DFT results

LDA gives LiNi2Sn [Fm-3m] a ΔH$_{f}$ of -0.32 eV atom⁻¹.
PBEsol gives HfTi2C3 [I4/mmm] a ΔH$_{f}$ of -0.90 eV atom⁻¹.
PET-MAD-S 1.6 (machine-learned potential) gives CdSe$_{2}$Sn [P$\bar{4}$m2, #115] a ΔH$_{f}$ of -0.39 eV atom⁻¹.
PBEsol predicts that Cu$_{3}$Li [Pm$\bar{3}$m, #221] has a ΔH$_{f}$ of -0.01 eV atom⁻¹.
PBE gives CdMgTe$_{2}$ [Cm, #8] a ΔH$_{f}$ of -0.67 eV atom⁻¹.
PBE predicts that N$_{4}$W$_{3}$Zr [Pm$\bar{3}$m, #221] has a ΔH$_{f}$ of -0.40 eV atom⁻¹.
PET-OMat-S (machine-learned potential) gives HfNbN [P4/nmm] a ΔH$_{f}$ of -1.16 eV atom⁻¹.
PBE gives Al$_{4}$P$_{3}$Sb [P$\bar{4}$3m, #215] a ΔH$_{f}$ of -0.46 eV atom⁻¹.
WC predicts that ZrWN [P3m1] has a ΔH$_{f}$ of -0.90 eV atom⁻¹.
PBE predicts that N$_{4}$Ti$_{3}$Y [Pm$\bar{3}$m, #221] has a ΔH$_{f}$ of -1.51 eV atom⁻¹.
optB88-vdW predicts that calcium digermanide (CaGe$_{2}$) [I4/mmm, #139] has a ΔH$_{f}$ of -0.28 eV atom⁻¹.
PBE gives sodium zinc fluoride (NaZnF$_{3}$) [Pm$\bar{3}$m, #221] a ΔH$_{f}$ of -2.47 eV atom⁻¹. In experiments on NaZnF3 (Pnma), the formation enthalpy is -1344 kJ/mol, or -2.785 eV/atom (powder, 298 K, solution calorimetry in nitric acid).
PBEsol gives TiRuPtSi2 [I-4m2, tetragonal] a ΔH$_{f}$ of -0.67 eV atom⁻¹.
PBEsol predicts that HfN$_{4}$Nb$_{2}$Ta [P$\bar{6}$m2, #187] has a ΔH$_{f}$ of -1.42 eV atom⁻¹.
PBEsol gives CN$_{3}$NbTi$_{3}$ [P4mm, #99] a ΔH$_{f}$ of -1.52 eV atom⁻¹.
MACE-MPA-0+D3(BJ) (machine-learned potential) predicts that ScInAl2N4 [P4mm] has a ΔH$_{f}$ of -1.07 eV atom⁻¹.
r2SCAN+D3(BJ)-ATM gives CuIrMo$_{2}$ [Pmm2, #25] a ΔH$_{f}$ of -0.05 eV atom⁻¹.
PET-OMAD-S (machine-learned potential) gives Ba$_{3}$PbSe$_{4}$ [Pm$\bar{3}$m, #221] a ΔH$_{f}$ of -1.64 eV atom⁻¹.
MACE-MPA-0 (machine-learned potential) predicts that CNb$_{2}$Sn MAX phase has a ΔH$_{f}$ of -0.48 eV atom⁻¹.
MACE-MPA-0 (machine-learned potential) gives A15 GaMo$_{3}$ [Pm$\bar{3}$n, #223] a ΔH$_{f}$ of -0.17 eV atom⁻¹. In the lab, it shows a formation enthalpy of -66.4 kJ/mol (powder, high-temperature direct synthesis calorimetry).
PET-OMat-S (machine-learned potential) gives Cl$_{6}$Cs$_{2}$NaSb double perovskite [Fm$\bar{3}$m, #225] a ΔH$_{f}$ of -1.74 eV atom⁻¹.
PBEsol gives Mg$_{3}$O$_{4}$Zn [Cm, #8] a ΔH$_{f}$ of -2.41 eV atom⁻¹.
optB86b-vdW gives As$_{3}$MoTaW [P3m1, #156] a ΔH$_{f}$ of -0.19 eV atom⁻¹.
PBEsol predicts that IrCuAl3 [P3m1] has a ΔH$_{f}$ of -0.58 eV atom⁻¹.